Relaxed structures from a DFT study of Ag on La's site in La2O3 (Ia-3)

They can include metastable forms and reference structures, such as a clean host or a free molecule. Learned potentials proposed many of the starting structures, and made any amorphous part.

A periodic cell (AgLa31O48, charge -2), relaxed in r2SCAN with forces of up to 0.14 eV/Å left:
80
Lattice="0 0 -11.3787 0 11.3787 0 11.3787 0 0" pbc="T T T"
La 0.013 0.009 -11.35
La 2.853 3.164 -11.371
La 5.665 5.713 -11.355
La 11.374 5.687 -11.376
La 8.51 8.204 -11.371
La 2.864 8.891 -11.341
La 5.662 11.362 -11.333
O 4.319 1.649 -10.505
O 7.266 4.226 -10.23
O 1.579 7.152 -10.219
O 9.773 9.909 -10.223
O 4.741 9.536 -10.106
O 10.206 1.583 -9.913
O 1.133 4.115 -9.909
O 6.884 7.238 -9.886
O 7.176 1.136 -9.775
O 4.202 4.57 -9.774
O 9.922 6.842 -9.8
O 1.394 10.198 -9.808
La 5.641 2.796 -8.887
La 11.368 8.533 -8.856
La 2.489 5.687 -8.529
La 8.194 5.685 -8.528
La 8.859 11.371 -8.528
La 0.015 2.815 -8.194
La 5.66 8.562 -8.201
Ag 2.743 10.524 -8.187
O 9.927 4.525 -7.26
O 4.196 6.848 -7.277
O 7.146 10.227 -7.283
O 1.372 1.235 -7.174
O 6.89 4.158 -7.171
O 1.112 7.253 -7.138
O 10.192 9.768 -7.147
O 4.753 1.854 -6.951
O 9.755 1.451 -6.841
O 1.586 4.236 -6.837
O 7.255 7.157 -6.833
O 4.145 9.873 -6.696
La 5.668 0.055 -5.734
La 2.851 2.467 -5.742
La 8.504 3.17 -5.707
La 5.654 5.659 -5.713
La 11.365 5.672 -5.678
La 2.819 8.19 -5.679
La 8.5 8.869 -5.678
La 0.029 11.37 -5.72
O 7.273 1.479 -4.511
O 4.072 4.228 -4.512
O 9.763 7.14 -4.519
O 1.569 9.895 -4.506
O 1.135 1.558 -4.191
O 10.189 4.091 -4.219
O 4.526 7.268 -4.227
O 6.839 9.803 -4.225
O 4.212 1.142 -4.07
O 7.127 4.532 -4.108
O 1.436 6.849 -4.087
O 9.904 10.206 -4.099
La 5.666 2.84 -3.165
La 11.354 8.541 -3.163
La 8.196 0.004 -2.847
La 3.173 5.692 -2.843
La 8.837 5.678 -2.838
La 2.495 11.376 -2.833
La 11.37 2.828 -2.515
La 5.673 8.549 -2.514
O 9.918 1.152 -1.571
O 1.439 4.536 -1.607
O 7.133 6.846 -1.579
O 4.209 10.221 -1.61
O 6.872 1.586 -1.479
O 4.526 4.145 -1.47
O 10.192 7.266 -1.46
O 1.131 9.796 -1.455
O 1.564 1.467 -1.152
O 9.777 4.224 -1.154
O 4.072 7.164 -1.165
O 7.3 9.901 -1.198
La 8.508 2.504 0

A periodic cell (AgLa31O48, charge -1, atomic moments summing to 0.9 μB), relaxed in r2SCAN with forces of up to 0.17 eV/Å left:
80
Lattice="0 0 -11.3787 0 11.3787 0 11.3787 0 0" pbc="T T T"
La 0.015 0.042 -11.355
La 5.659 5.702 -11.371
La 8.506 8.214 -11.356
La 5.668 0.002 -11.329
La 2.848 8.925 -11.315
O 4.297 1.668 -10.546
O 7.248 4.226 -10.224
O 1.567 7.184 -10.213
O 9.811 9.923 -10.225
O 10.2 1.604 -9.92
O 1.103 4.121 -9.919
O 6.811 7.289 -9.91
O 7.166 1.159 -9.778
O 4.183 4.558 -9.792
O 9.898 6.852 -9.781
O 4.444 9.887 -9.807
O 1.466 10.294 -9.73
La 5.614 2.795 -8.912
La 0.004 8.546 -8.852
Ag 2.99 0.009 -8.544
La 2.476 5.679 -8.535
La 8.166 5.686 -8.533
La 8.858 11.371 -8.541
La 0.003 2.825 -8.222
La 5.62 8.573 -8.157
O 1.459 1.085 -7.342
O 4.434 1.464 -7.273
O 9.895 4.514 -7.289
O 4.181 6.806 -7.285
O 7.17 10.215 -7.294
O 6.813 4.067 -7.159
O 1.104 7.246 -7.156
O 10.203 9.77 -7.154
O 9.805 1.444 -6.852
O 1.562 4.187 -6.852
O 7.245 7.137 -6.842
O 4.318 9.682 -6.504
La 2.851 2.445 -5.762
La 8.512 3.154 -5.709
La 5.653 5.658 -5.706
La 11.355 5.672 -5.689
La 2.829 8.176 -5.668
La 8.514 8.85 -5.69
La 0.013 11.331 -5.716
La 5.666 11.362 -5.738
O 4.076 4.184 -4.558
O 7.276 1.47 -4.522
O 9.774 7.142 -4.517
O 1.564 9.898 -4.5
O 1.153 1.568 -4.274
O 10.184 4.091 -4.235
O 4.516 7.212 -4.196
O 6.872 9.789 -4.218
O 4.208 1.152 -4.129
O 7.127 4.513 -4.11
O 1.421 6.826 -4.081
O 9.922 10.204 -4.115
La 5.667 2.821 -3.173
La 11.371 8.529 -3.152
La 3.163 5.685 -2.844
La 8.829 5.682 -2.845
La 2.51 11.372 -2.849
La 8.195 11.374 -2.846
La 11.365 2.834 -2.539
La 5.66 8.549 -2.523
O 9.921 1.159 -1.58
O 1.419 4.538 -1.614
O 7.127 6.859 -1.587
O 4.208 10.222 -1.563
O 6.863 1.575 -1.475
O 4.513 4.147 -1.497
O 10.18 7.279 -1.455
O 1.149 9.804 -1.421
O 1.568 1.47 -1.198
O 9.777 4.228 -1.17
O 7.275 9.897 -1.173
O 4.079 7.182 -1.13
La 8.511 2.514 -0.01
La 2.828 3.191 -0.021
La 11.362 5.702 -0.006

A periodic cell (AgLa63O96, charge -2), relaxed in r2SCAN:
160
Lattice="-11.3787 -11.3787 0 -11.3787 0 -11.3787 0 -11.3787 -11.3787" pbc="T T T"
La -22.721 -22.741 -22.73
O -12.972 -12.834 -21.603
O -15.898 -15.465 -21.3
O -18.529 -18.171 -21.172
La -14.546 -17.067 -19.918
La -13.887 -11.378 -19.911
La -17.056 -14.221 -19.581
La -11.344 -8.55 -19.58
O -18.529 -15.892 -18.656
O -15.604 -12.53 -18.652
O -15.845 -18.589 -18.552
O -9.972 -10.159 -18.58
O -12.549 -12.972 -18.536
O -17.981 -20.904 -18.33
O -21.147 -18.511 -18.229
O -15.486 -15.589 -18.229
O -12.978 -9.921 -18.224
La -14.235 -19.577 -17.081
La -22.736 -17.07 -17.069
La -17.076 -17.093 -17.092
La -19.897 -14.548 -17.064
La -14.221 -13.89 -17.065
La -17.058 -11.372 -17.065
La -11.343 -11.385 -17.093
La -8.5 -8.9 -17.123
O -15.449 -21.278 -15.879
O -18.655 -18.522 -15.889
O -12.969 -15.611 -15.907
O -9.796 -12.862 -15.892
O -15.484 -9.909 -15.923
O -12.553 -18.654 -15.604
O -18.21 -15.478 -15.613
O -15.913 -12.955 -15.614
O -10.217 -9.819 -15.579
O -12.521 -7.272 -15.601
O -15.61 -18.218 -15.493
O -21.281 -15.898 -15.482
O -9.923 -15.914 -15.478
O -12.838 -12.552 -15.483
O -7.146 -10.238 -15.45
La -17.073 -19.915 -14.563
La -11.382 -14.224 -14.551
La -19.567 -17.062 -14.224
La -13.9 -17.068 -14.219
La -14.538 -11.375 -14.222
La -8.858 -11.382 -14.235
La -3.167 -11.371 -14.226
La -13.876 -5.687 -14.225
La -11.381 -19.908 -13.894
La -17.064 -14.21 -13.883
La -5.677 -14.212 -13.906
La -11.357 -8.54 -13.898
O -12.841 -21.587 -12.957
O -9.924 -18.208 -12.99
O -18.53 -12.523 -13.007
O -7.143 -12.539 -12.955
O -12.811 -10.222 -12.963
O -9.9 -6.851 -12.962
O -15.606 -15.917 -12.949
O -21.597 -12.936 -12.854
O -15.851 -9.781 -12.871
O -12.545 -15.484 -12.839
O -10.214 -12.976 -12.833
O -4.534 -9.794 -12.836
O -6.833 -7.271 -12.83
O -12.52 -4.1 -12.848
O -15.429 -12.857 -12.582
O -12.967 -18.528 -12.534
O -18.652 -15.605 -12.549
O -7.262 -15.59 -12.541
O -4.103 -12.838 -12.533
O -9.774 -9.919 -12.528
O -12.947 -7.149 -12.542
La -8.504 -19.581 -11.382
La -11.371 -17.069 -11.382
La -17.071 -17.04 -11.357
La -14.226 -14.552 -11.371
La -8.521 -13.895 -11.382
La -11.364 -11.38 -11.381
La -5.683 -11.379 -11.381
La -14.217 -8.866 -11.38
La -2.844 -8.864 -11.378
La -8.524 -8.2 -11.383
La -17.053 -5.688 -11.381
La -11.363 -5.683 -11.382
La -14.207 -3.167 -11.381
La -19.875 -13.858 -11.335
La -17.077 -11.389 -11.337
O -18.422 -9.72 -10.507
O -9.79 -15.595 -10.23
O -12.944 -12.846 -10.22
O -7.268 -9.914 -10.22
O -4.107 -7.161 -10.215
O -15.46 -7.139 -10.242
O -9.773 -4.238 -10.216
O -17.992 -13.216 -10.118
O -10.223 -18.634 -9.915
O -15.851 -15.531 -9.89
O -6.842 -12.959 -9.912
O -12.507 -9.795 -9.919
O -1.167 -9.787 -9.911
O -10.214 -7.279 -9.919
O -12.82 -15.911 -9.786
O -9.901 -12.537 -9.789
O -15.55 -10.232 -9.785
O -4.226 -10.223 -9.792
O -7.15 -6.855 -9.787
O -12.827 -4.529 -9.816
O -9.971 -1.204 -9.837
La -11.368 -14.225 -8.864
La -17.096 -8.577 -8.888
La -5.68 -8.532 -8.865
La -11.363 -2.841 -8.861
La -8.859 -17.065 -8.543
La -13.874 -11.378 -8.537
La -8.194 -11.377 -8.534
La -8.863 -5.69 -8.531
La -3.162 -5.687 -8.525
La -11.369 -8.535 -8.205
La -5.709 -2.806 -8.212
Ag -8.648 -0.616 -8.13
O -15.573 -12.532 -7.284
O -9.905 -10.224 -7.277
O -12.819 -6.846 -7.284
O -1.444 -6.848 -7.255
O -7.155 -4.547 -7.281
O -6.843 -9.791 -7.157
O -4.523 -7.28 -7.151
O -10.233 -4.135 -7.151
O -10.209 -15.471 -7.149
O -12.514 -12.965 -7.147
O -7.268 -12.836 -6.851
O -12.949 -9.91 -6.849
O -9.788 -7.162 -6.844
O -4.09 -4.231 -6.833
O -7.19 -1.528 -6.704
La -14.22 -13.888 -5.691
La -11.371 -11.374 -5.686
La -17.073 -11.334 -5.742
La -8.525 -8.861 -5.687
La -2.829 -8.203 -5.69
La -11.377 -5.699 -5.681
La -5.681 -5.683 -5.695
La -8.536 -3.179 -5.695
O -9.782 -12.833 -4.539
O -7.268 -7.15 -4.54
O -1.57 -4.223 -4.528
O -10.219 -9.778 -4.236
O -6.835 -4.111 -4.224
O -4.498 -1.582 -4.219
O -12.825 -12.529 -4.103
O -7.146 -10.206 -4.111
O -4.214 -6.844 -4.102
La -11.361 -14.21 -3.172
La -5.674 -8.532 -3.165
La -8.858 -11.37 -2.836
La -8.194 -5.681 -2.849
O -4.209 -4.517 -1.598
O -6.83 -7.227 -1.494
O -9.801 -9.897 -1.177

A periodic cell (AgLa63O96), relaxed in r2SCAN:
160
Lattice="-11.3787 -11.3787 0 -11.3787 0 -11.3787 0 -11.3787 -11.3787" pbc="T T T"
La -11.384 -11.392 -22.72
O -13.041 -12.84 -21.598
O -15.935 -15.495 -21.293
O -18.533 -18.264 -21.17
La -14.559 -17.053 -19.91
La -13.936 -11.377 -19.911
La -17.084 -14.226 -19.58
La -11.396 -8.552 -19.585
O -18.537 -15.914 -18.651
O -18.255 -21.238 -18.59
O -15.636 -12.545 -18.641
O -15.933 -18.678 -18.52
O -12.579 -12.961 -18.523
O -10.078 -10.078 -18.512
O -21.177 -18.499 -18.229
O -15.493 -15.611 -18.225
O -13.04 -9.914 -18.226
La -14.223 -19.578 -17.057
La -17.086 -17.069 -17.057
La -11.383 -17.062 -17.069
La -19.923 -14.555 -17.071
La -14.239 -13.891 -17.061
La -11.385 -11.361 -17.104
La -8.606 -8.911 -17.112
O -15.493 -21.298 -15.915
O -18.664 -18.537 -15.917
O -12.966 -15.607 -15.908
O -9.785 -12.838 -15.912
O -15.505 -9.912 -15.895
O -12.54 -18.647 -15.598
O -18.237 -15.482 -15.601
O -15.931 -12.958 -15.595
O -10.221 -9.795 -15.565
O -12.553 -7.275 -15.601
O -15.614 -18.233 -15.477
O -21.303 -15.908 -15.486
O -9.903 -15.89 -15.51
O -12.865 -12.55 -15.463
O -7.15 -10.239 -15.515
La -17.097 -19.909 -14.562
La -11.386 -14.211 -14.561
La -19.597 -17.067 -14.226
La -13.903 -17.065 -14.221
La -14.558 -11.382 -14.238
La -8.872 -11.372 -14.223
La -3.173 -11.375 -14.205
La -13.905 -5.688 -14.221
La -11.383 -19.916 -13.886
La -17.096 -14.224 -13.883
La -5.704 -14.227 -13.893
La -11.386 -8.532 -13.894
O -12.863 -21.577 -12.983
O -15.615 -15.902 -12.968
O -7.162 -12.541 -12.964
O -12.857 -10.217 -12.962
O -9.926 -6.849 -12.964
O -9.9 -18.24 -12.938
O -21.599 -12.959 -12.883
O -18.529 -12.514 -12.935
O -4.548 -9.797 -12.851
O -12.536 -15.483 -12.848
O -10.227 -12.96 -12.844
O -15.928 -9.789 -12.835
O -6.86 -7.272 -12.847
O -12.548 -4.102 -12.844
O -12.965 -18.524 -12.536
O -18.666 -15.594 -12.532
O -7.289 -15.61 -12.544
O -15.495 -12.835 -12.525
O -4.123 -12.845 -12.55
O -9.807 -9.917 -12.526
O -12.975 -7.149 -12.537
La -11.378 -17.069 -11.379
La -5.708 -17.073 -11.385
La -14.222 -14.558 -11.39
La -8.543 -13.889 -11.377
La -17.036 -11.37 -11.419
La -11.39 -11.381 -11.384
La -5.703 -11.375 -11.383
La -14.214 -8.86 -11.387
La -2.861 -8.86 -11.383
La -8.548 -8.204 -11.381
La -11.385 -5.684 -11.375
La -5.713 -5.685 -11.39
La -14.24 -3.179 -11.377
La -8.563 -19.619 -11.348
La -19.985 -13.843 -11.336
O -9.801 -15.602 -10.221
O -12.977 -12.844 -10.219
O -7.292 -9.915 -10.22
O -15.491 -7.154 -10.216
O -4.121 -7.145 -10.223
O -9.798 -4.258 -10.219
O -18.641 -10.017 -10.077
O -10.21 -18.648 -9.93
O -15.933 -15.456 -9.927
O -6.86 -12.961 -9.916
O -18.258 -12.894 -9.856
O -12.543 -9.793 -9.916
O -1.2 -9.795 -9.923
O -10.231 -7.282 -9.914
O -10.08 -1.3 -9.935
O -12.856 -15.911 -9.801
O -9.927 -12.537 -9.797
O -15.598 -10.215 -9.804
O -4.258 -10.211 -9.803
O -7.163 -6.845 -9.798
O -12.868 -4.545 -9.805
La -11.383 -14.227 -8.867
La -17.027 -8.506 -8.874
La -5.707 -8.531 -8.866
La -11.396 -2.827 -8.862
La -8.871 -17.068 -8.529
Ag -18.691 -11.377 -8.533
La -13.892 -11.376 -8.533
La -8.216 -11.378 -8.535
La -8.872 -5.689 -8.542
La -3.181 -5.706 -8.539
La -11.386 -8.53 -8.202
La -5.652 -2.872 -8.194
O -15.595 -12.544 -7.265
O -9.927 -10.217 -7.275
O -12.856 -6.844 -7.267
O -1.491 -6.833 -7.263
O -7.154 -4.494 -7.278
O -10.23 -15.479 -7.157
O -12.54 -12.962 -7.154
O -6.864 -9.792 -7.151
O -4.558 -7.261 -7.153
O -10.21 -4.11 -7.14
O -7.26 -1.358 -6.989
O -4.109 -4.225 -6.854
O -7.291 -12.842 -6.85
O -12.974 -9.912 -6.846
O -9.804 -7.153 -6.85
La -14.21 -13.896 -5.681
La -11.383 -11.377 -5.688
La -5.709 -11.381 -5.684
La -8.549 -8.863 -5.69
La -2.866 -8.201 -5.691
La -5.705 -5.681 -5.683
La -0.011 -5.695 -5.694
La -8.563 -3.137 -5.725
La -5.653 -0.005 -5.65
O -9.801 -12.841 -4.543
O -7.289 -7.142 -4.527
O -1.596 -4.227 -4.529
O -6.875 -4.07 -4.251
O -10.231 -9.795 -4.225
O -4.546 -1.587 -4.234
O -12.852 -12.536 -4.106
O -7.166 -10.21 -4.105
O -4.251 -6.836 -4.101
La -11.382 -14.224 -3.174
La -5.706 -8.526 -3.175
La -8.873 -11.38 -2.845
La -8.218 -5.687 -2.848
O -4.251 -4.542 -1.588
O -6.875 -7.303 -1.441
O -9.786 -9.916 -1.158

A periodic cell (AgLa63O96, charge +2), relaxed in r2SCAN:
160
Lattice="-11.3787 -11.3787 0 -11.3787 0 -11.3787 0 -11.3787 -11.3787" pbc="T T T"
O -12.947 -12.821 -21.604
O -15.903 -15.489 -21.294
O -18.518 -18.266 -21.175
O -10.427 -11.524 -20.455
La -14.539 -17.051 -19.909
La -13.939 -11.372 -19.919
La -11.405 -8.61 -19.66
La -17.09 -14.228 -19.594
O -10.171 -10.859 -19.142
O -18.547 -15.932 -18.653
O -15.637 -12.544 -18.656
O -18.286 -21.23 -18.589
O -15.923 -18.686 -18.523
O -12.631 -13.021 -18.51
O -21.183 -18.677 -18.266
O -15.508 -15.629 -18.227
O -12.963 -9.938 -18.236
La -14.201 -19.58 -17.061
La -17.071 -17.074 -17.079
La -11.378 -17.053 -17.067
La -19.924 -14.567 -17.071
La -14.272 -13.924 -17.056
La -11.428 -11.456 -17.075
La -8.479 -8.872 -17.053
La -11.378 -5.734 -17.079
O -15.465 -21.303 -15.903
O -18.694 -18.583 -15.943
O -12.962 -15.606 -15.902
O -9.795 -12.842 -15.91
O -15.488 -9.913 -15.91
O -10.203 -9.789 -15.731
O -12.526 -18.642 -15.603
O -18.229 -15.504 -15.606
O -15.922 -12.948 -15.595
O -12.546 -7.282 -15.612
O -15.615 -18.232 -15.481
O -21.296 -15.929 -15.486
O -9.89 -15.884 -15.511
O -12.842 -12.548 -15.498
O -7.126 -10.22 -15.516
La -17.052 -19.913 -14.541
La -11.375 -14.234 -14.547
La -19.592 -17.075 -14.236
La -13.893 -17.063 -14.224
La -14.54 -11.362 -14.242
La -8.858 -11.386 -14.235
La -3.15 -11.389 -14.195
La -13.889 -5.688 -14.224
La -11.375 -19.894 -13.893
La -17.047 -14.222 -13.92
La -5.689 -14.223 -13.89
La -11.368 -8.519 -13.913
O -15.612 -15.896 -12.969
O -7.163 -12.536 -12.979
O -12.828 -10.198 -12.986
O -9.918 -6.818 -12.957
O -12.82 -21.593 -12.916
O -9.889 -18.243 -12.938
O -10.211 -12.954 -12.853
O -18.504 -12.54 -12.947
O -4.547 -9.81 -12.863
O -12.525 -15.485 -12.84
O -15.911 -9.797 -12.832
O -6.851 -7.257 -12.849
O -12.543 -4.094 -12.832
O -21.584 -12.952 -12.7
O -12.963 -18.519 -12.551
O -9.787 -9.9 -12.585
O -18.688 -15.566 -12.532
O -7.262 -15.609 -12.547
O -15.476 -12.829 -12.538
O -4.106 -12.837 -12.533
O -12.929 -7.137 -12.533
La -8.535 -19.611 -11.353
La -17.07 -17.06 -11.376
La -11.376 -17.076 -11.377
La -14.203 -14.549 -11.384
La -19.852 -13.909 -11.438
La -8.535 -13.903 -11.382
La -17.001 -11.365 -11.416
La -11.363 -11.38 -11.39
La -5.711 -11.373 -11.376
La -14.18 -8.853 -11.386
La -2.911 -8.813 -11.399
La -8.546 -8.184 -11.377
La -11.381 -5.647 -11.371
La -14.223 -3.155 -11.37
La -11.409 -22.627 -11.313
O -9.78 -15.628 -10.21
O -12.946 -12.842 -10.225
O -7.305 -9.899 -10.22
O -15.464 -7.152 -10.215
O -4.141 -7.116 -10.216
O -9.809 -4.062 -10.179
O -18.62 -10.02 -10.082
O -10.224 -18.69 -9.932
O -15.937 -15.437 -9.93
O -6.86 -12.963 -9.923
O -18.359 -12.893 -9.851
O -12.508 -9.785 -9.925
O -1.312 -9.686 -9.944
O -10.223 -7.207 -9.915
O -12.847 -15.908 -9.801
O -9.915 -12.547 -9.804
O -15.573 -10.222 -9.809
O -4.277 -10.207 -9.791
O -7.174 -6.812 -9.799
O -12.818 -4.467 -9.732
La -11.366 -14.237 -8.866
La -17.006 -8.505 -8.884
La -5.721 -8.522 -8.854
La -11.417 -2.778 -8.796
La -8.868 -17.108 -8.533
Ag -18.695 -11.369 -8.527
La -13.854 -11.378 -8.537
La -8.217 -11.377 -8.536
La -3.161 -5.703 -8.533
La -8.872 -5.644 -8.533
La -11.367 -8.52 -8.203
La -5.638 -2.865 -8.188
O -15.572 -12.54 -7.266
O -9.916 -10.209 -7.264
O -1.446 -6.896 -7.32
O -12.842 -6.845 -7.269
O -7.15 -4.478 -7.271
O -10.219 -15.542 -7.154
O -4.531 -7.263 -7.154
O -12.507 -12.967 -7.147
O -6.863 -9.788 -7.144
O -10.234 -4.057 -7.143
O -7.241 -1.346 -6.978
O -9.781 -7.122 -6.86
O -4.096 -4.22 -6.857
O -7.297 -12.851 -6.85
O -12.947 -9.911 -6.845
La -14.177 -13.904 -5.686
La -16.987 -11.39 -5.651
La -11.368 -11.375 -5.68
La -5.711 -11.376 -5.694
La -8.541 -8.85 -5.686
La -2.848 -8.214 -5.701
La -5.69 -5.684 -5.682
La -8.543 -3.13 -5.709
O -9.788 -12.853 -4.481
O -7.269 -7.139 -4.523
O -1.551 -4.236 -4.531
O -10.218 -9.798 -4.212
O -6.857 -4.065 -4.249
O -4.514 -1.58 -4.232
O -12.825 -12.552 -4.083
O -7.166 -10.213 -4.092
O -4.226 -6.839 -4.11
La -11.368 -14.227 -3.152
La -5.693 -8.523 -3.18
La -8.866 -11.362 -2.833
La -8.203 -5.684 -2.845
O -4.221 -4.529 -1.585
O -6.854 -7.3 -1.444
O -9.787 -9.902 -1.148
La -5.682 -5.686 -0.014

A periodic cell (AgLa63O96, charge -4), relaxed in r2SCAN:
160
Lattice="-11.3787 -11.3787 0 -11.3787 0 -11.3787 0 -11.3787 -11.3787" pbc="T T T"
O -13.024 -12.832 -21.605
O -15.903 -15.479 -21.292
O -18.531 -18.181 -21.162
La -14.536 -17.073 -19.915
La -13.898 -11.38 -19.915
La -17.053 -14.229 -19.58
La -11.402 -8.506 -19.598
Ag -8.919 -12.212 -19.233
O -18.525 -15.895 -18.659
O -15.622 -12.535 -18.654
O -15.852 -18.593 -18.552
O -10.07 -9.96 -18.555
O -12.598 -12.977 -18.548
O -17.99 -20.904 -18.336
O -21.139 -18.448 -18.224
O -15.486 -15.596 -18.229
O -13.014 -9.924 -18.241
La -11.266 -11.427 -17.16
La -17.079 -22.739 -17.091
La -14.248 -19.588 -17.077
La -22.737 -17.062 -17.07
La -17.077 -17.098 -17.095
La -19.894 -14.552 -17.07
La -14.21 -13.892 -17.068
La -17.056 -11.381 -17.061
La -8.513 -8.895 -17.147
O -15.445 -21.278 -15.857
O -18.657 -18.512 -15.889
O -12.986 -15.62 -15.892
O -15.488 -9.92 -15.921
O -9.804 -12.891 -15.783
O -12.584 -18.67 -15.588
O -18.202 -15.474 -15.615
O -15.912 -12.961 -15.613
O -10.201 -9.841 -15.573
O -12.511 -7.269 -15.6
O -15.62 -18.213 -15.492
O -21.275 -15.898 -15.487
O -9.944 -15.934 -15.451
O -12.834 -12.564 -15.497
O -7.146 -10.223 -15.432
La -17.085 -19.917 -14.563
La -11.386 -14.224 -14.536
La -19.567 -17.061 -14.223
La -13.917 -17.065 -14.211
La -14.519 -11.384 -14.235
La -8.853 -11.387 -14.233
La -3.165 -11.375 -14.215
La -13.878 -5.686 -14.225
La -11.386 -19.904 -13.893
La -17.069 -14.208 -13.876
La -5.681 -14.224 -13.947
La -11.349 -8.55 -13.913
O -12.865 -21.544 -12.987
O -9.945 -18.218 -12.965
O -7.141 -12.557 -12.958
O -18.516 -12.511 -13.012
O -12.802 -10.228 -12.968
O -9.899 -6.859 -12.972
O -15.62 -15.92 -12.932
O -21.589 -12.934 -12.942
O -15.828 -9.786 -12.878
O -12.519 -4.096 -12.851
O -12.572 -15.484 -12.819
O -10.225 -12.984 -12.797
O -4.556 -9.791 -12.826
O -6.837 -7.267 -12.828
O -18.656 -15.607 -12.565
O -15.411 -12.862 -12.594
O -12.944 -7.15 -12.551
O -12.981 -18.516 -12.525
O -7.269 -15.602 -12.508
O -4.11 -12.84 -12.502
O -9.778 -9.919 -12.52
La -8.52 -19.598 -11.375
La -11.382 -17.065 -11.379
La -8.516 -13.9 -11.38
La -11.361 -11.38 -11.377
La -5.685 -11.389 -11.387
La -14.213 -8.864 -11.386
La -2.863 -8.855 -11.378
La -8.528 -8.199 -11.379
La -17.058 -5.696 -11.383
La -11.36 -5.671 -11.375
La -14.208 -3.173 -11.368
La -14.253 -14.557 -11.344
La -19.874 -13.836 -11.306
La -17.062 -11.401 -11.331
La -5.722 -5.645 -11.333
O -18.395 -9.708 -10.54
O -9.803 -15.588 -10.231
O -12.947 -12.849 -10.224
O -7.284 -9.923 -10.219
O -4.127 -7.16 -10.215
O -15.454 -7.141 -10.243
O -9.755 -4.257 -10.232
O -17.924 -13.234 -10.139
O -10.078 -1.265 -10.079
O -10.223 -18.613 -9.918
O -15.866 -15.546 -9.866
O -6.841 -12.967 -9.906
O -12.506 -9.789 -9.925
O -1.196 -9.78 -9.936
O -10.23 -7.295 -9.923
O -12.83 -15.915 -9.771
O -9.903 -12.535 -9.779
O -15.538 -10.223 -9.793
O -4.248 -10.217 -9.793
O -7.163 -6.87 -9.791
O -12.828 -4.55 -9.819
La -11.374 -14.222 -8.864
La -17.097 -8.591 -8.888
La -5.691 -8.531 -8.863
La -11.299 -2.802 -8.834
La -8.859 -17.059 -8.548
La -13.877 -11.377 -8.538
La -8.193 -11.385 -8.533
La -8.885 -5.69 -8.511
La -3.192 -5.679 -8.514
La -11.375 -8.538 -8.198
La -5.761 -2.789 -8.128
O -15.547 -12.496 -7.313
O -9.907 -10.236 -7.287
O -12.834 -6.868 -7.274
O -7.172 -4.628 -7.278
O -10.212 -15.451 -7.153
O -6.842 -9.805 -7.159
O -1.469 -6.817 -7.231
O -10.305 -4.247 -7.158
O -12.514 -12.966 -7.147
O -4.526 -7.3 -7.145
O -7.266 -12.844 -6.849
O -12.953 -9.912 -6.843
O -9.802 -7.201 -6.828
O -4.083 -4.239 -6.822
O -6.607 -2.003 -6.035
La -14.238 -13.882 -5.686
La -11.372 -11.379 -5.688
La -8.522 -8.875 -5.687
La -2.829 -8.216 -5.687
La -11.376 -5.71 -5.667
La -5.699 -5.673 -5.673
La -8.548 -3.131 -5.702
O -9.768 -12.832 -4.57
O -7.272 -7.19 -4.534
O -1.58 -4.221 -4.532
O -10.222 -9.776 -4.238
O -12.794 -12.515 -4.101
O -7.14 -10.221 -4.115
O -4.207 -6.87 -4.083
O -6.807 -4.255 -4.118
O -4.374 -1.585 -4.134
La -11.357 -14.21 -3.183
La -5.676 -8.545 -3.157
La -8.86 -11.376 -2.836
La -8.197 -5.697 -2.844
O -4.215 -4.525 -1.598
O -6.837 -7.248 -1.481
O -9.809 -9.898 -1.186
La -0.015 -0.01 -0.026
